DFT results

Task: estimate the MACE-MPA-0+D3(BJ) (machine-learned potential) result for rhombohedral AsCa₃O₈P (R3m, no. 160).
Answer: enthalpy of formation -2.81 eV atom⁻¹

Q: What does r2SCAN+D3(BJ) give for Se substituting for S (next to 3 Mo) in TiMoS4 (P-6m2) (1 in 16)?
A: The a-axis length is 3.252 Å, the c is 12.19 Å, the mean dopant-site bond length (CN = 3) is 2.536 Å and the atomic volume change ΔΩ/Ω0 is 0.950 %.

Task: estimate the PBE result for Mo substituting for Ti in Zr3TiN4 (Pm-3m) (1 in 4).
Answer: a-axis length 4.527 Å, mean dopant-site bond length (CN = 6) 2.337 Å and atomic volume change ΔΩ/Ω0 0.026 %

Task: estimate the PBEsol result for the (001) surface of FeCrSi2 (P21) (9.0 Å film).
Answer: magnetic moment per atom 0.52 μB per atom

Task: estimate the r2SCAN result for orthorhombic GePd.
Answer: mean atomic volume 16.2 A^3/atom
As measured, it has a volume of 15.75 Å³/atom (diffraction).

Q: What does r2SCAN+rVV10 give for a (100) slab of monoclinic B₈CrMn (C2/m, no. 12) (thickness t = 5.4 Å) (remark: doubtful: it includes the strain energy of another functional's geometry)?
A: The surface energy per unit area is 4.07 J m-2.

Task: estimate the LDA result for a (001) slab of tetragonal CaH₄Rb₂ (I4/mmm, no. 139) (thickness t = 21.9 Å).
Answer: calculated minimum direct energy gap 2.825 eV

Q: What does MACE-MPA-0 (machine-learned potential) give for FeMoSi2 (P21)?
A: The frequency of the lowest Γ-point optical mode (negative values denote imaginary frequencies) is 117.5 1/cm.

Task: estimate the PBE+D3(BJ) result for a nanosheet of triclinic ClRe₃Se₄ (P1̄, no. 2) (thickness of 2 layers).
Answer: ionization energy 6.26 eV

Q: What does PET-OMat-S (machine-learned potential) give for trigonal CdMg₅SeTe₅ (P31m, no. 157)?
A: The C44 is 11.21 GPa, the maximum phonon frequency at Γ (simulation cell) is 257.1 1/cm, the Cd₆Te₅Se–Mg₆Te₅Se mixing energy (P31m endmembers as reference) is 4.130 meV per atom, the Poisson's ratio νH in the Hill approximation is 0.342, the vL (polycrystal) is 3.691 km s⁻¹ and the S-wave velocity of the polycrystalline material is 1.811 km s⁻¹.

Task: estimate the PBE result for the V_N× defect (site 8 of 8) in monoclinic GeN₈Si₅ (Pm, no. 6) (28-atom supercell) (remark: doubtful).
Answer: total magnetization of the cell 0.332 μB and maximum local spin moment 0.054 μB

Q: What does PBE give for a (112̄0) slab of trigonal MnSb₂Ti (P3̄m1, no. 164) (thickness t = 8.0 Å)?
A: The magnetic moment per atom is 1.02 μB per atom.

Task: estimate the PBE+D3(BJ) result for the Sb_Pt defect in trigonal PtSe₄Zr (P3̄m1, no. 164) (on 1 of 4 sublattice sites) (remark: doubtful).
Answer: electronic density of states near the Fermi level (within about 0.4 eV) 0.226 states/eV per atom

Task: estimate the SevenNet-0 (machine-learned potential) result for cubic CoF₆K₃ (Fm3̄m, no. 225).
Answer: mean atomic volume 16.8 A^3/atom

Q: What does r2SCAN give for InGaB6N4P4 (Cm)?
A: The electronic density of states near the Fermi level (within about 0.4 eV) is 0.103 states/eV per atom.

Task: estimate the HSE06@PBE result for a sheet of MoSeS (remark: doubtful).
Answer: EA 3.53 eV